Computed values

compound, symmetry, case, experiment, functional, remark, result
orthorhombic Cu2MnZrS4, Fmm2, -, -, PBEsol+DMFT, -, largest lasting magnetic moment of any d shell in the paramagnetic regime 4.650 μ_B; max. instantaneous d moment 4.690 μ_B
rhombohedral LuZn2SbO6, R3, -, -, DFT (PBEsol), -, Debye temperature derived from elastic moduli 448.6 K
hexagonal LuI3, P63/m, +3.6% shear deformation between [0001] and [11-20], -, r²SCAN+D3(BJ), doubtful: the differences between the cells may be largely numerical noise or rounding, electron effective mass 0.78 m_0
tetragonal Ti3NbCu2, P4/mmm, "(100)-plane biaxial strain: +2.4%, cell clamped out of plane", -, DFT (PBEsol), -, electronic density of states near the Fermi level (within about 0.2 eV) 1.557 states/eV per atom; mean in-plane normal stress in the tension-positive convention 5.686 GPa
cubic Ti6IrBi, Pm-3, -, -, HSE06 hybrid DFT, without LO-TO splitting, maximum zone-center phonon frequency (no LO-TO splitting) 347 cm^-1
monoclinic AlBiSe, P21/m, -, -, HSE06+D3, -, computed bandgap 1.1 eV
orthorhombic CFN, Imm2, at 2 gigapascals, -, HSE06+D3, -, electron effective mass 0.78 m_0
PbHfS3, Pm-3m, -, PbHfS3 (Pnma): volume = 23.40 Å³/atom (diffraction), r2SCAN meta-GGA, -, volume per atom 24 Å3/atom
ZnPt4Ni2Pd2, Imm2, -, -, DFT (PBEsol), -, E_f -0.1 eV atom⁻¹
monoclinic CsAlSe2, C2/c, -, -, TASK, -, computed smallest valence-to-conduction band gap at the same k-point 5.324 eV
trigonal Ti3Nb3CN5, P3m1, at the lattice parameters of Ti3Cr3CN5, -, HSE06 hybrid DFT, -, computed bandgap 0.0 eV
hexagonal RbY2TlSe4, P-6m2, "(11-20)-plane biaxial strain: +2%, cell clamped out of plane", -, SG4, -, reciprocal of the direction-averaged inverse hole effective mass 0.596 m_0; strain energy 6.428 meV/atom; mean in-plane normal stress in the tension-positive convention 1.774 GPa
monoclinic NbCo3NiAg, Cc, -, -, HSE06 hybrid DFT, doubtful: it includes the strain energy of another functional's geometry, E_f 0.1 eV atom⁻¹
B2 TiRu, Pm-3m, -, -, PET-OMat-S (machine-learned potential), -, G_Hill 108.5 GPa; E_Hill 276.9 GPa; elastic constant C11 400.7 GPa; elastic constant C12 109.2 GPa; elastic constant C44 88.89 GPa; ν_VRH 0.276
rhombohedral Ga2TeS, R3m, uniaxially strained by -2% along [1-100], -, rev-vdW-DF2, -, volume per atom 26 Å3/atom
NpAu2Ge2, I4/mmm, -, -, MACE-MPA-0 (machine-learned potential), not the ground state, E_f -0.1 eV atom⁻¹
tetragonal Zr2Si, I4/mcm, -, formation enthalpy = -210 kJ/mol (298 K), DFT (PBEsol), -, E_f -0.8 eV atom⁻¹
Lu5BiS4, Immm, -, -, HSE06 hybrid DFT, -, electronic density of states near the Fermi level (within about 0.2 eV) 0.358 states/eV per atom
Sc9Al3SO2, P-3m1, -, -, HSE06 hybrid DFT, -, computed bandgap 0.0 eV
orthorhombic MoRuCo, Amm2, biaxially strained by +1% in the (001) plane, -, LAK, -, computed bandgap 0.0 eV
rhombohedral SrScS2, R-3m, -, -, DFT (PBEsol), -, electronic density of states near the Fermi level (within about 0.4 eV) 0.409 states/eV per atom
tetragonal PdIn2F5, P4/mmm, biaxially strained by -1% in the (001) plane, -, r2SCAN meta-GGA, -, strain component in the direction normal to (001) 0.302 %
monoclinic Ba3Ag2Sb4, C2/m, +3% shear deformation between [001] and [010], -, DFT (PBEsol), -, strain energy 0.872 meV/atom; shear stress component 0.375 GPa
hexagonal MoReTe4, P-6m2, at 4 gigapascals, -, r²SCAN+rVV10, -, volume per atom 24 Å3/atom